{"formula": "Ba2TiSnO6", "sg": "#123", "xc": "HSE06 hybrid DFT", "calculated band gap Eg [eV]": 3.17}
{"formula": "NiCuAl2", "sg": "#123", "case": "(110) slab, film thickness 8.2 Å", "xc": "PW91", "calculated band gap Eg [eV]": 0.00}
{"formula": "ordered W0.5Mo0.5O3", "sg": "#4", "xc": "HSE03", "calculated band gap Eg [eV]": 2.16}
{"formula": "ordered PbS0.5Se0.5", "sg": "#166", "xc": "HSE06 hybrid DFT", "calculated band gap Eg [eV]": 0.95, "expt.": "PbS0.5Se0.5 (alloy, Fm-3m): band gap 0.33 eV (300 K)"}
{"formula": "AgCuBr2", "sg": "#160", "case": "(11-20) slab, film thickness 6.3 Å", "xc": "DFT (PBE)", "calculated band gap Eg [eV]": 1.69}
{"formula": "Zr2Ti2CrN5", "sg": "#71", "case": "(010) slab, film thickness 8.7 Å", "xc": "r2SCAN meta-GGA", "calculated band gap Eg [eV]": 0.00}
{"formula": "ordered Hf0.5Zr0.5N", "sg": "#123", "case": "(110) slab, film thickness 9.0 Å", "xc": "PW91", "calculated band gap Eg [eV]": 0.00}
{"formula": "ordered Hf0.5Zr0.5S2", "sg": "#12", "xc": "r²SCAN+D3(BJ)", "calculated band gap Eg [eV]": 1.22}